Simulation summary

Experiment gives TiS2 (P-3m1) a band gap of 0.3 eV (give or take 0.1, an indirect gap, at an unstated temperature, by angle-resolved photoemission, on a nearly stoichiometric sample). We ran DFT-HSE06 on a C substitutional on S (CS) in 1T-TiS2 (1 in 18) and found that its calculated largest energy gap near the Fermi level is 0.784 eV and its calculated energy gap between occupied and unoccupied states is 0.000 eV. When orthorhombic WTi3O8(010) (Immm) (9.8 Å film) is calculated with DFT (LDA), the net magnetization is 0.06 μB/atom. We ran rev-vdW-DF2 on orthorhombic CrRu3Al2 (Cmmm) and found that its net magnetization is 0.14 μB/atom. When a free-standing 2D crystal of triclinic NbS2F2 (P-1) (1 layer) is calculated with SG4, the VBM depth below vacuum is 5.36 eV.